Simulation summary

- MgSO4 (Cmcm), -0.75% uniaxial strain along [010]: r2SCAN meta-GGA CBM effective mass 0.49 m_0
- cubic Co2 Zr1 (Fd-3m, #227): r2SCAN meta-GGA mean atomic volume 13.3 A^3/atom [experimental value: volume = 13.89 Å³/atom (diffraction)]
- cubic As1 Cl6 K2 Na1 (Fm-3m, #225): GGA-PBEsol harmonic mean of the directional hole effective masses 2.196 m_0
- PtPdSi2 (Pmc21): RPBE (remark: doubtful: the k-mesh, or the interpolation on it, may be too coarse) average DOS within approximately ±0.2 eV of the Fermi level 0.255 states/eV per atom
- A15 Zr3Sn (Pm-3n, #223): GGA-PBEsol min. optical phonon freq. at Γ (imag. as negative) 90.32 cm⁻¹
- tetragonal molybdenum monoarsenide (MoAs) (I41md, #109), -0.5% biaxial strain in the (001) plane: GGA-PBEsol average DOS within approximately ±0.2 eV of the Fermi level 0.711 states/eV per atom, average band velocity magnitude at E_F 3.353 10⁵ m/s, strain energy 0.863 meV per atom, ⟨σ_∥⟩ (tension positive) -1.658 GPa
- trigonal ordered In0.5Al0.5N (P3m1, #156): GGA-PBE (remark: doubtful: it includes the strain energy of another functional's geometry) heat of formation -0.69 eV atom⁻¹
- orthorhombic Fe5 Ni1 (Cmmm, #65), +1% uniaxial strain along [100]: GGA-PBEsol lattice constant a 2.841 Å, unit cell dimension b 3.904 Å, lattice parameter c 11.74 Å, mass density 8.620 g/cm3, mean distance to the closest neighbouring atom 2.410 Å, minimum first-shell coordination distance d_min of Ni 2.407 Å
- FeCrO4, sheet, +3% uniaxial strain in its plane, at right angles to a shortest lattice vector, other dimensions held: GGA-PBEsol net magnetic moment μ 0.68 μB per atom
- TaVWN3 (Amm2), at 1.5 GPa: r2SCAN meta-GGA average DOS within approximately ±0.2 eV of the Fermi level 0.412 states/eV per atom
- monoclinic Co2 Ir1 (C2/c, #15): MACE-MPA-0 (machine-learned potential) min. optical phonon freq. at Γ (imag. as negative) 106.7 cm⁻¹
- Mo1 Se1 Te1, 2D slab: DFT-LDA (remark: doubtful) ionization energy 5.05 eV
- rhombohedral ordered BaS0.5Te0.5 (R-3m, #166), +1.5% biaxial strain in the (0001) plane: GGA-PBEsol strain energy 2.726 meV per atom, ⟨σ_∥⟩ (tension positive) 0.826 GPa
- Mn2AlSb (P21), +2% uniaxial strain along [001]: GGA-PBE net magnetic moment μ 1.06 μB per atom
- cubic manganese gallium nitride (Mn3GaN) (Pm-3m, #221), spins alternating (111) planes: SCAN net magnetic moment μ 0.00 μB per atom
- orthorhombic Hf2 O8 Ti1 Zr1 (Cmm2, #35): PW91 (remark: doubtful) CBM effective mass 1.49 m_0
- orthorhombic cadmium sulphate (CdSO4) (Cmcm, #63), on the lattice of CaSO4: r2SCAN meta-GGA theoretical E_gap 3.73 eV
- CuGaSTe (R3m), -2% uniaxial strain along [0001]: PET-MAD-S 1.6 (machine-learned potential) min. optical phonon freq. at Γ (imag. as negative) 52.20 cm⁻¹
- trigonal Al3 Cu1 Ni1 (P3m1, #156): r2SCAN meta-GGA (remark: doubtful: it includes the strain energy of another functional's geometry) heat of formation -0.45 eV atom⁻¹
- CoAgAl (I4mm), -1.6% uniaxial strain along [001]: GGA-PBE (remark: doubtful) average DOS within approximately ±0.2 eV of the Fermi level 0.488 states/eV per atom
- yttrium(III) chloride (YCl3), 2D slab: GGA-PBE lattice constant a 6.963 Å, mean distance to the closest neighbouring atom 2.656 Å, separation of the outermost nuclei along the surface normal 2.997 Å, minimum first-shell coordination distance d_min of Cl 2.656 Å, maximum distance from Cl to its first-shell neighbors 2.656 Å
- monoclinic Al2 As1 Ga2 P3 (Cm, #8), +1.5% uniaxial strain along [001]: HSE06@PBE theoretical E_gap 1.84 eV
- monoclinic Pt1 S4 Sn1 (P2/m, #10): TASK CBM effective mass 0.53 m_0
- rhombohedral ordered Ge0.25Si0.75 (R3m, #160), +1.5% biaxial strain in the (0001) plane: Tersoff (force field) mean atomic volume 21.1 A^3/atom